Computed values

crystal  symmetry  case  method  remark  result  measured
orthorhombic Ag2SrSiTe4  I222, no. 23  -  PET-MAD-S 1.6 (machine-learned potential)  -  shear modulus (VRH average) 13.19 GPa; Young's modulus (Voigt–Reuss–Hill average) 34.85 GPa; Poisson's ratio (Voigt–Reuss–Hill average) 0.321; polycrystalline longitudinal sound velocity 2.958 km s⁻¹; S-wave velocity of the polycrystalline material 1.518 km s⁻¹; Debye temperature derived from elastic moduli 162.0 K  -
rhombohedral ZnNa4Sb2  R-3m, no. 166  -  SOGGA  -  formation energy from the elements -0.25 eV/atom  -
tetragonal MgGeSi2N4  I-4, no. 82  -  LDA  -  DOS near EF (about ±0.2 eV) 0.078 states/eV per atom  -
MnCo2In  Fm-3m  -  rSCAN  -  formation energy from the elements -0.01 eV/atom  -
VWB4  Pmmm  +2% uniaxial strain along [100]  HISS+SOC  -  DOS near EF (about ±0.2 eV) 0.280 states/eV per atom; strain energy Es 6.198 meV/atom; uniaxial stress (+ tensile, − compressive) 12.03 GPa  -
tetragonal CuC4N6  P42/mnm, no. 136  in the unit cell of MnC4N6  r²SCAN  -  C44 10.31 GPa; highest spin moment of any atom 0.710 μB; Poisson's ratio (Voigt–Reuss–Hill average) 0.241  unstrained CuC4N6 (Pnnm): ordered moment 1.05 μB (powder, for Cu)
tetragonal Na2BeF4  I-42m, no. 121  -  GGA-PBEsol  -  formation energy from the elements -2.93 eV/atom  -
trigonal Ru2CaBa3Se9  P-3m1, no. 164  -  HSE  -  DOS near EF (about ±0.4 eV) 0.560 states/eV per atom  -
trigonal Al3Ga3In2As8  P3m1, no. 156  under biaxial strain of -2.4% in the (10-10) plane, other dimensions fixed  GGA-PBEsol  doubtful: two programs disagree under PBEsol  strain energy Es 15.22 meV/atom  -
C46H44N6S2  P-1  -  DD-RSH-CAM  -  computed lowest direct band-gap energy E_dir 1.853 eV  -
tetragonal Al3GaPd4La2  P-4m2, no. 115  under uniaxial strain of -1.2% in the [001] direction  r²SCAN  -  average transverse strain 0.539 %  -
cubic InAuPdZr  F-43m, no. 216  biaxial ε∥ = -1%, (111) plane  r²SCAN  -  volume 18.4 A^3/atom  -
orthorhombic LiSiNO  Pmmn, no. 59  -  MACE-MPA-0 (machine-learned potential)  -  volume 8.0 A^3/atom  -
hexagonal FeN3O3Br  P63mc, no. 186  at 2 gigapascals  r2SCAN+rVV10  doubtful  effective mass of electrons 4.79 m0  -
cubic Ru7Co  Fm-3m, no. 225  in the unit cell of CoNi7  GGA-PBEsol  -  DOS near EF (about ±0.2 eV) 0.690 states/eV per atom; highest spin moment of any atom 0.000 μB  -
AgCu3  P4/nmm  -  r²SCAN  -  formation energy from the elements 0.05 eV/atom  -
trigonal MgPb5Se3Te3  P3m1, no. 156  in the unit cell of Pb5CdSe3Te3  HSE  -  computed bandgap energy 0.92 eV  -
monoclinic CsBi4Te6 (caesium bismuth telluride)  C2/m, no. 12  biaxial ε∥ = -1%, (100) plane  HSE  -  volume 37.2 A^3/atom  unstrained CsBi4Te6 (C2/m): volume 36.49 Å³/atom (293 K, diffraction)
Sn2SiGe5C2  Cm  +1% biaxial strain in the (001) plane  GGA-PBEsol  -  computed bandgap energy 0.00 eV  -
orthorhombic V6ZrHfGe4  Amm2, no. 38  under biaxial strain of +2.4% in the (001) plane, other dimensions fixed  r2SCAN+D3(BJ)  doubtful: the average over energy may be far from the value at the Fermi level itself, and can even change the other way  DOS near EF (about ±0.4 eV) 0.533 states/eV per atom  -
NiCoPd3Al  P-6m2  -  GGA-PBEsol  -  volume 13.2 A^3/atom  -
CrB-type niobium monoboride  -  under uniaxial strain of -1% in the [100] direction  PET-OMAD-S (machine-learned potential)  -  strain energy Es 1.199 meV/atom; uniaxial stress (+ tensile, − compressive) -3.424 GPa  -
trigonal VMoTe4  P-3m1, no. 164  biaxial ε∥ = +2%, (0001) plane  r2SCAN+rVV10  -  DOS near EF (about ±0.4 eV) 0.237 states/eV per atom; spin polarization ratio near the Fermi energy 43.08 %; highest spin moment of any atom 1.299 μB; strain energy Es 8.525 meV/atom; mean biaxial stress (tension positive) 2.380 GPa  -
tetragonal BiMnFr  P4/nmm, no. 129  -  SOGGA  -  net spin moment 0.00 μB per atom  -